Calculated properties

KLaHf2O6 (P4/mmm) / MACE-MPA-0 (machine-learned potential) (remark: without LO-TO splitting) / highest optical phonon frequency at Γ 769 cm-1
In3GaSbP3 (R3m) / DFT (LDA) (remark: without LO-TO splitting) / highest optical phonon frequency at Γ 315 cm-1
PdZrS4 (P2/m, #10), under biaxial strain of +2.4% in the (100) plane / rVV10 (remark: without LO-TO splitting) / highest optical phonon frequency at Γ 311 cm-1
CdCl2, sheet / revTPSS (remark: without LO-TO splitting) / highest optical phonon frequency at Γ 232 cm-1
LiI (P63mc, #186), +2.4% (0001) biaxial strain, out-of-plane dimension fixed / DFT-PBE (remark: without LO-TO splitting) / highest optical phonon frequency at Γ 274 cm-1; vs measured: LiI (Fm-3m): highest zone-centre phonon = 144 cm⁻¹ (film, far-infrared transmission)
BiSbTe3 (R3m, #160) / PBE+D3(BJ) (remark: without LO-TO splitting) / highest optical phonon frequency at Γ 159 cm-1; vs measured: BiSbTe3 (alloy, R-3m): highest zone-centre phonon = 155.5 cm⁻¹ (Raman)
ordered Ge0.875Si0.125 (P3m1, #156), uniaxial strain ε = -0.75% along [11-20] / GFN1-xTB (tight binding) (remark: without LO-TO splitting) / highest optical phonon frequency at Γ 318 cm-1
Sn2CaSrO6 (P4/mmm, #123) / rigid-ion Morse (force field) (remark: without LO-TO splitting) / highest optical phonon frequency at Γ 836 cm-1